According to the learned potential PET-MAD, at its own relaxed structure and not DFT's, tetragonal BaTeO3 (barium tellurite) (space group P4_1, No. 76) has an equilibrium volume predicted by a machine-learned interatomic potential of 18.73 Å³ per atom, a formation energy from a machine learning potential at its own optimized geometries of -2.038 eV atom⁻¹ and a ML-potential decomposition energy (negative if stable, all structures relaxed with the same potential) of 50 meV atom⁻¹. When BaTeO3 (P21/m) is measured, the volume is 18.76 Å³/atom (diffraction).

According to r2SCAN+rVV10, trigonal Sn3Al2N4 (space group P-3m1, No. 164) has an atomic volume of 14.2 Å³ per atom.

According to r2SCAN+rVV10, a (0001)-oriented rhombohedral BiAg2IO6 surface (space group R-3, No. 148) has a surface energy of 0.83 J m⁻².

At the r2SCAN+rVV10 level, monoclinic SnZrS4 (space group P2/m, No. 10) shows an atomic volume of 23.1 Å³ per atom.

At the DFT (r2SCAN) level, orthorhombic IrCo19Y4 (space group Cmmm, No. 65) shows a maximum local magnetic moment of 1.90 μB, a magnetisation μ_0M of 1.08 T, a spin polarization ratio at the Fermi energy (absolute value) of 63 % and a lowest energy among non-FM spin configurations, referenced to FM of 51 meV per magnetic atom.

According to DFT (r2SCAN), Ba2GeO3 (space group P-3) has an E_f of -2.47 eV atom⁻¹.

According to DFT (r2SCAN), trigonal Li6O4 (space group P-3m1, No. 164) has a calculated electronic band gap of 4.06 eV.

According to DFT (r2SCAN), tetragonal Pt2Fe5Mn (space group P-4m2, No. 115) has an incompressibility of 182 GPa.

According to r2SCAN+U, Ni2FeF7 (space group C2221) has an atomic volume of 11.4 Å³ per atom.

According to r2SCAN+U, orthorhombic Ni2P2O7 (dinickel diphosphate) (space group Fdd2, No. 43) has a calculated electronic band gap of 3.89 eV.

At the r2SCAN+rVV10 level, trigonal Hf2PS2 (space group P-3m1, No. 164) shows an atomic volume of 20.6 Å³ per atom.

At the r2SCAN+rVV10 level, hexagonal NiSe (space group P63/mmc) shows an E_f of -0.36 eV atom⁻¹. In the lab, NiSe (phase not stated) shows a formation enthalpy of -14.7 kcal/mol (precipitated).

According to DFT (r2SCAN), monoclinic Ta2ZrC2 (space group Cm, No. 8) (treated as non-magnetic) has a volumetric mass density of 11.54 g cm⁻³, a cohesive energy E_c of 8.07 eV atom⁻¹ and a density of states at the Fermi level of 0.397 per eV per atom.

According to DFT (r2SCAN), the (0001) facet of trigonal Ge3N4 (trigermanium tetranitride) (space group P-3m1, No. 164) has a surface energy of 0.06 J m⁻².

At the r2SCAN+rVV10 level, a (120)-oriented orthorhombic SnCdBaTe4 surface (space group Ama2, No. 40) (remark: perhaps lowered by a distortion) shows a surface energy of 0.43 J m⁻².

According to DFT (r2SCAN), tetragonal Ta2ZnN4 (space group I-42d, No. 122) has an E_f of -1.00 eV atom⁻¹.

According to r2SCAN+rVV10, BiRuO5 (space group P-1) (no spin) has an E_f of -0.97 eV atom⁻¹.

At the DFT (r2SCAN) level, trigonal MgZrB2O6 (space group P312, No. 149) shows a magnetization M of 0.00 Bohr magnetons per atom.

At the PET-MAD, harmonic, on a structure that the potential relaxed and DFT didn't level, monoclinic VCuRb2O4 (space group P2_1/m, No. 11) shows a minimum optical mode frequency at Γ from a machine-learning force field (MLFF, imaginary modes negative) of 47 cm^-1, a highest Γ-point phonon frequency without LO-TO splitting (machine-learning potential) of 885 cm^-1, a lowest phonon frequency at cell-doubling wavevectors from a machine-learning potential (negative if imaginary) of 25 cm^-1, a MLIP minimum phonon frequency ω_min (negative if imaginary, otherwise 0) of 0 cm^-1, a highest phonon frequency from a machine-learned interatomic potential of 922 cm^-1 and an average phonon frequency from a machine-learning interatomic potential of 296 cm^-1.

At the DFT (r2SCAN) level, rhombohedral In2Zn3O4 (space group R3m, No. 160) shows a volumetric mass density of 6.26 g cm⁻³, an energy above the lowest-energy combination of other phases of 80 meV atom⁻¹, a cohesive energy E_c of 3.64 eV atom⁻¹ and a density of states at the Fermi level of 0.08 per eV per atom.

At the r2SCAN+rVV10 level, monoclinic FeY4As4O (space group Pc, No. 7) shows a magnetization M of 0.00 Bohr magnetons per atom.

According to DFT (r2SCAN), orthorhombic Sc2Se3 (scandium sesquiselenide) (space group Fddd, No. 70) has an E_f of -1.97 eV atom⁻¹.

According to DFT (r2SCAN), the (103) surface of Li2Hf2IrPtAlSn (space group I212121) has an E_vac − E_F of 3.31 eV.

At the DFT (r2SCAN) level, orthorhombic Y2SrBaS5 (space group Pbam, No. 55) shows an atomic volume of 26.9 Å³ per atom.

According to PBEsol+DMFT at 600 K with a fixed double counting, paramagnetic, τ-MnAl (space group P4/mmm) has a paramagnetic DMFT band gap of 0.0 eV, a largest instantaneous local magnetic moment along one axis from DMFT of 2.99 μB and a maximum single-axis long-lived local moment of the paramagnetic phase from DMFT of 2.60 μB.

At the r2SCANh level, tetragonal Mn2Sr2NCl5 (space group P-42_1m, No. 113) shows a calculated min. direct gap of 1.75 eV and a volumetric mass density of 3.27 g cm⁻³.

At the r2SCAN+U level, Nd4Cu5O11 (space group C2/m) shows an E_f of -2.24 eV atom⁻¹.

At the hybrid DFT (HSE06) level, tetragonal RuSr3O5 (space group P4/mbm, No. 127) (remark: the magnetic order is undecided) shows a maximum local magnetic moment of 1.04 μB and a magnetisation μ_0M of 0.00 T.

According to r2SCAN+rVV10, ScMoSbO6 (space group Cmmm) has a volumetric mass density of 5.69 g cm⁻³, an energy above the lowest-energy combination of other phases of 74 meV atom⁻¹ and a cohesive energy E_c of 5.74 eV atom⁻¹.

At the DFT (r2SCAN) level, orthorhombic ZrBa2O3 (space group Immm, No. 71) shows an atomic volume of 19.2 Å³ per atom.

According to DFT (r2SCAN), La3Si3Sb (space group C2/m) has an atomic volume of 27.2 Å³ per atom.

According to DFT (r2SCAN), cubic Co2MnP (space group Fm-3m, No. 225) has a volumetric mass density of 7.78 g cm⁻³, an energy above the lowest-energy combination of other phases of 149 meV atom⁻¹, a cohesive energy E_c of 4.33 eV atom⁻¹ and a density of states at the Fermi level of 0.23 per eV per atom.